Simulation summary

Crystal	Space group	Functional	Remark	Result	experiment
cubic V3Ge(100)/orthorhombic Si2CN4(100) junction	-	r2SCAN+rVV10	this method failed a lab check: work of separation	work of separation 2.39 J/m²	-
Zr6Ti4Al3Sb3	P-62m	r²SCAN	-	density 6.19 g/cm³; energy above competing phases -5 meV/atom; cohesive energy 5.09 eV/atom; states at Fermi level 0.52 per eV per atom	-
Fd-3m MgCu2(100) on Fm-3m SrF2(111)	-	r2SCAN+rVV10	-	shortest distance across 1.98 Å; interface dipole 1.42 eV	-
Fm-3m Pt(100) on Pa-3 RuTe2(100)	-	r2SCAN+rVV10	-	shortest distance across 2.52 Å; interface dipole 1.14 eV	-
hexagonal Ti(10-11)/cubic Ge(100) junction	-	r2SCAN+rVV10	-	shortest distance across 2.54 Å; interface dipole -0.270 eV	-
fcc Pt(100)/cubic RbHgF3(100) junction	-	r2SCAN+rVV10	-	shortest distance across 2.12 Å; interface dipole 0.439 eV	-
trigonal TiSe2(0001) contact on cubic AgCl(110)	-	r2SCAN+rVV10 with HSE06 band edges	this method failed a lab check: a barrier's change between two metals on one substrate	electron barrier 1.60 eV; hole barrier 0.755 eV	-
In on top of amorphous HfO2	-	r2SCAN with HSE06 band edges	a learned potential made the glass; doubtful	hole barrier 3.84 eV	-
hexagonal Co(10-10) contact on cubic MnS(100)	-	r2SCAN+rVV10 with HSE06 band edges	this method failed a lab check: a barrier's change between two metals on one substrate	electron barrier 1.02 eV; hole barrier 1.80 eV	-
Ru(0001)/Nb2O5(110) (B-type pentoxide type) interface	-	r2SCAN+rVV10	this method failed a lab check: a work of adhesion's change between two substrates	work of separation 1.50 J/m²; work of adhesion (at most twice the metal's surface energy) 1.50 J/m²; contact angle 122 degrees	-
P4/mmm TaRu(101) on P2/c ZnWO4(010)	-	r2SCAN+rVV10	this method failed a lab check: work of separation	work of separation 1.51 J/m²	-
F-43m GaAs(110) on P-3m1 MgO2H2(0001), fit 2	-	r2SCAN+rVV10 with HSE06 band edges	-	valence offset (film less substrate) 0.524 eV; conduction offset (film less substrate) -4.71 eV	-
I4/mmm TiGa3(001) on C2/m Ni3Sn4(100), fit 3	-	r2SCAN+rVV10	-	work of separation 2.67 J/m²; shortest distance across 2.35 Å; contact potential -0.0804 eV	-
P63/mmc MoS2(0001) on P63/mmc BN(0001)	-	r2SCAN+rVV10	-	work of separation 0.341 J/m²; shortest distance across 3.38 Å; interface dipole 0.241 eV	-
scheelite-type ZrGeO4(001)/cubic Ge(111) heterointerface	-	r2SCAN+rVV10 with HSE06 band edges	-	valence offset (film less substrate) -4.06 eV; conduction offset (film less substrate) 1.09 eV	-
Os–ZnTe(110) interface	-	r2SCAN with HSE06 band edges	this method failed a lab check: a barrier's change between two contacts on one III–V crystal; this method failed a lab check: a barrier's change between two nitrides or other such compounds on Si or Ge	electron barrier 1.87 eV; hole barrier 0.0935 eV	-
orthorhombic TiGe2(111)/tetragonal ZnCN2(110) junction	-	r2SCAN+rVV10	-	shortest distance across 2.07 Å; interface dipole -0.639 eV	-
Cr(110)/ZrO2(111) (baddeleyite structure) interface	-	r2SCAN+rVV10 with HSE06 band edges	-	electron barrier 0.947 eV	-
cubic PdCu3(110) contact on cubic GaP(110)	-	r2SCAN+rVV10 with HSE06 band edges	this method failed a lab check: a barrier's change between two metals on one substrate	electron barrier 1.46 eV; hole barrier 0.749 eV	-
Ca2ScO3	Immm	r²SCAN	-	shear modulus 96 GPa; Young's modulus 234 GPa	-
tetragonal AgGaSe2(110)/tetragonal BaTiO3(110) junction	-	r2SCAN+rVV10	-	work of separation 0.934 J/m²; shortest distance across 1.89 Å; interface dipole 1.78 eV	-
Sb–Ge(001) interface	-	r2SCAN with HSE06 band edges	-	electron barrier 0.421 eV; hole barrier 0.232 eV	-
hexagonal Ti2AlC(0001)/rhombohedral Ni3Se2(10-11) junction	-	r2SCAN+rVV10	-	work of separation 3.51 J/m²; shortest distance across 2.43 Å; contact potential 0.181 eV	-
tetragonal Pd4Se(001)/SiC(110) (F-43m) junction	-	r2SCAN+rVV10	-	shortest distance across 2.04 Å; interface dipole -0.675 eV	-
cubic BaO(100)/tetragonal CuInS2(101) junction	-	r2SCAN+rVV10	-	work of separation 0.595 J/m²; shortest distance across 2.03 Å; interface dipole -1.72 eV	-
Im-3m Fe(110) on P-31m Ta2N(10-10)	-	r2SCAN+rVV10	-	work of separation 4.14 J/m²; shortest distance across 2.08 Å; contact potential 0.759 eV	-
rhombohedral LaAlO3(11-20)/monoclinic Cu2GeS3(010) junction	-	r2SCAN+rVV10	-	work of separation 1.20 J/m²; shortest distance across 1.85 Å; interface dipole -1.73 eV	-
monoclinic Lu2MoO6	C2/c, no. 15	r²SCAN	-	density 8.21 g/cm³; energy above competing phases -31 meV/atom; cohesive energy 6.65 eV/atom	-
Fm-3m HoS(100) on Cmc21 SrBi2Ta2O9(100)	-	r2SCAN+rVV10	-	shortest distance across 2.14 Å; interface dipole -3.73 eV	-
P-3m1 La2O3(01-11) on I-42d AgGaTe2(110)	-	r2SCAN+rVV10 with HSE06 band edges	-	valence offset (film less substrate) -2.41 eV; conduction offset (film less substrate) 1.81 eV	-
ε-FeSi-type nickel monosilicide	-	r²SCAN	-	calculated band gap 0.0 eV	NiSi (Pnma): band gap = 0 eV (a metal, no gap)
Al0.8125Ga0.1875As/GaAs0.6875Sb0.3125 on GaAs(001)	-	HSE06 + spin-orbit coupling	-	electron barrier from the first layer into the second -0.105 eV; hole barrier from the first layer into the second -0.954 eV; calculated first layer's gap 1.97 eV; calculated second layer's gap 0.909 eV	-